{"formula": "silicon(IV) oxide", "sg": "No. 63", "measured": "SiO2 (P42/mnm): optical gap = 8.75 eV (single crystal, 290 K, optical absorption threshold); SiO2 (phase not stated): band gap = 9.0 eV (indirect)", "xc": "HSE06", "calculated least direct gap [eV]": 7.18, "calculated band gap with spin-orbit coupling [eV]": 7.18}